Simulation summary

Crystal & Space group & expt. & Method & Remark & Top optical phonon [cm⁻¹] \\
\hline
MgMoO4 & P-1 & - & r2SCAN meta-GGA & without LO-TO splitting & 976 \\
monoclinic LaRhWO$_{6}$ & C2/m, no. 12 & - & r2SCAN+U & without LO-TO splitting & 969 \\
LaNb7O19 & P321 & - & r2SCANh & without LO-TO splitting & 1000 \\
K2LiTaSe2S2 & Fmm2 & - & r2SCAN+rVV10 & without LO-TO splitting & 423 \\
monoclinic Ca$_{3}$Fe$_{7}$Si$_{6}$O$_{24}$ & C2, no. 5 & - & r2SCAN+U & without LO-TO splitting & 1003 \\
TeO2 & Fdd2 & TeO2 (P41212): highest zone-centre phonon = 786 cm⁻¹ (at 85 K, by Raman scattering, on a single crystal) & HSE06 hybrid DFT & without LO-TO splitting & 791 \\
triclinic FeVO$_{4}$ & P$\bar{1}$, no. 2 & - & r2SCAN+U & without LO-TO splitting & 824 \\
MgNb2O4 & Pbcn & - & r2SCAN meta-GGA & without LO-TO splitting & 724 \\
YTiTaO6 & P312 & - & r2SCANh & without LO-TO splitting & 774 \\
Mg3HgTe4 & P-43m & - & HSEsol & without LO-TO splitting & 271 \\
tetragonal RuTa$_{2}$O$_{6}$ & P4$_{2}$/mnm, no. 136 & - & r2SCAN meta-GGA & without LO-TO splitting & 852 \\
RbBa4(AsO4)3 & P63 & - & r2SCAN0 & without LO-TO splitting & 892 \\
2H-SiC & P63mc & SiC (3C (zinc blende), F-43m): highest zone-centre phonon = 797.5 cm⁻¹ (292 K, FTIR reflectance) & r2SCANh & without LO-TO splitting & 858 \\
tetragonal Ga$_{2}$MoO$_{6}$ & P4$_{2}$/mnm, no. 136 & - & r2SCAN meta-GGA & without LO-TO splitting & 842 \\
tetragonal SiO$_{2}$ & I$\bar{4}$2d, no. 122 & SiO2 (P42/mnm): highest zone-centre phonon = 966.2 cm⁻¹ (Raman) & r2SCAN meta-GGA & without LO-TO splitting & 1131 \\
orthorhombic ScAsO$_{4}$ & Cmcm, no. 63 & - & r2SCAN meta-GGA & without LO-TO splitting & 922 \\
wurtzite LiF & P63mc & LiF (Fm-3m): highest zone-centre phonon = 305.2 cm⁻¹ & r2SCAN meta-GGA & without LO-TO splitting & 547 \\
rhombohedral Li$_{2}$Nb$_{4}$O$_{11}$ & R$\bar{3}$c, no. 167 & - & HSE06 hybrid DFT & without LO-TO splitting & 888 \\
rhombohedral AgThNb$_{2}$O$_{3}$N$_{3}$ & R3, no. 146 & - & HSE06 hybrid DFT & without LO-TO splitting & 948 \\
monoclinic Gd$_{2}$O$_{3}$ & C2/m, no. 12 & Gd2O3 (Ia-3): highest zone-centre phonon = 569 cm⁻¹ (powder, Raman) & r2SCAN meta-GGA & without LO-TO splitting & 588 \\
rhombohedral LiVO$_{3}$ & R3c, no. 161 & - & r2SCAN meta-GGA & without LO-TO splitting & 917 \\
rhombohedral BaNb$_{2}$O$_{6}$ & R3m, no. 160 & - & r2SCAN meta-GGA & without LO-TO splitting & 902 \\
monoclinic K$_{2}$Hf$_{3}$O$_{6}$(O$_{2}$) & P2$_{1}$/m, no. 11 & - & r2SCAN0 & without LO-TO splitting & 962 \\
orthorhombic LaLuO$_{3}$ & Pnma, no. 62 & - & HSE06 hybrid DFT & without LO-TO splitting & 632 \\